Calculated properties

Compound, Space group, System, Functional, Remark, Result, expt.
HfZrSnSe6, -, "neutral Hf vacancy in a sheet, 36-atom cell, from the pure elements", PBE, doubtful: it includes the strain energy of another functional's geometry, formation energy 7.04 eV, -
trigonal NiCo2Al6, P-31m, -, PBEsol, -, mean atomic volume 13.4 Å^3/atom, -
CuZnS2, P3m1, "(11-20) surface, 5.6 Å film", PBE, -, surface energy 0.44 J/m², -
monoclinic lithium zinc orthogermanate, Pc, "point defect N_{O} (site 3 of 4), 12.5% N", PBEsol, -, net spin magnetization integrated over the cell 1 Bohr magnetons; largest local magnetic moment (spin contribution) 0.525 Bohr magnetons, -
PdAu2Ag2Sb, P-4m2, "Cd substituting for Ag (next to 4 Au and 4 Pd), 12.5% Cd", LDA, -, density of states within about 0.4 eV of the Fermi energy 0.394 states/eV per atom, -
C14 Mg2Ca, -, -, MACE-MPA-0 (machine-learned potential), -, mean atomic volume 28.4 Å^3/atom, volume 28.62 Å³/atom (diffraction)
Zr4H7O, P-43m, -, PBE, -, mean atomic volume 9.6 Å^3/atom, -
Ga2NAs, -, "(11-20)-oriented slab, about 7 Å thick (on the ordered crystal's own axes), with Sb for the outermost As", HSE06, -, ionisation energy 5.07 eV, -
AlBNSb, R3m, "neutral B vacancy, 28-atom cell, from the pure elements", PBEsol, -, formation energy -1.06 eV, -
GaAlAsSb, Cm, -, r2SCAN, -, formation enthalpy -0.37 eV atom⁻¹, -
trigonal Mg2Au3, P-3m1, -, PBE, -, density of states within about 0.4 eV of the Fermi energy 0.327 states/eV per atom, -
rhombohedral ScAuO2, R-3m, "point defect Sn_{Sc}, 1 in 7", PBEsol, -, substitutional energy 6.42 eV, -